[HSE03] rhombohedral MgScAlO₄ (R3m, No. 160), Scᵢ× center, biaxial ε∥ = +0.5%, (0001) plane in the ordered lattice's basis, cell size 28 atoms (remark: doubtful: the moment doesn't fit the electron count, so bands are partly filled on this k-mesh): calculated width of the largest electronic gap close to EF = 4.922 eV, calculated gap between the highest occupied and lowest unoccupied levels = 0.000 eV, total spin magnetic moment of the cell = 0.504 Bohr magnetons, highest spin moment of any atom = 0.330 Bohr magnetons
[DFT (r2SCAN)] hexagonal CoAg (P6̄m2, No. 187), (112̄0) face, 6.7-Å-thick slab: average DOS within approximately ±0.2 eV of the Fermi level = 0.553 states/eV per atom, spin polarization ratio near the Fermi energy = -35.25 %, highest spin moment of any atom = 2.006 Bohr magnetons
[hybrid DFT (HSE06)] monoclinic Mo₄S₃Se₂Te₃ (Pm, No. 6): calculated energy band gap = 1.05 eV
[DFT (LDA)] monoclinic Pt₃TeSSe₄ (Cm, No. 8), (010) face, 7.6-Å-thick slab: work function = 5.22 eV
[DFT-PBE] rhombohedral La₂CoNi (R3m, No. 160), (112̄0) face, 4.0-Å-thick slab: calculated energy band gap = 0.00 eV
[hybrid DFT (HSE06)] zinc-blende CdSe (F4̄3m, No. 216): calculated energy band gap = 1.45 eV [expt.: band gap = 1.7 eV (zincblende, 300 K)]
[MACE-MPA-0 (machine-learned potential)] triclinic ZrTiSi₂O₈ (P1, No. 1): enthalpy of formation = -3.07 eV per atom
[HSE06@PBE] monoclinic Ga₃AlAs₄ (Cm, No. 8), (010) face, 4.1-Å-thick slab: calculated lowest direct bandgap = 2.425 eV [expt.: Ga0.75Al0.25As (alloy, F-43m): band gap = 1.81 eV (film, 300 K, direct, reflectivity)]
[DFT (r2SCAN)] rhombohedral Y₂AlGaO₆ (R3, No. 146): me* = 2.64 m_e
[PBE0@PBE] trigonal BaCd₂P₂ (P3̄m1, No. 164), (101̄1) face, 6.9-Å-thick slab: CBM depth below vacuum = 1.97 eV
[PBE+D3] orthorhombic BaSrF₂Cl₂ (Imma, No. 74): me* = 0.58 m_e
[HSE06@PBE] GeSi3 (Pmn21), (100) surface, 7.8 Å film, hydrogen-capped: calculated energy band gap = 2.37 eV
[PET-OMat-S (machine-learned potential)] trigonal MoSi₂C₃ (P3m1, No. 156), Al_Si center (site 2 of 4), sublattice concentration 1/16: substitution energy = 0.61 eV
[DFT-PBEsol] In₂Al₂Se₃Te₃, Te_Se× center (next to 1 Al and 2 In) in a sheet, periodic cell with 20 atoms (remark: doubtful): CBM depth below vacuum = 4.91 eV
[DFT-PBEsol] rhombohedral Ca₂N (R3̄m, No. 166), (112̄0) face, 5.3-Å-thick slab: work function = 2.43 eV [expt.: Ca2N (R-3m): work function = 3.5 eV (photoemission)]
[optB88-vdW] trigonal NbSeTe (P3m1, No. 156), Sb_Se center (site 2 of 4), Sb doping level: 8.33%: average DOS within approximately ±0.4 eV of the Fermi level = 0.773 states/eV per atom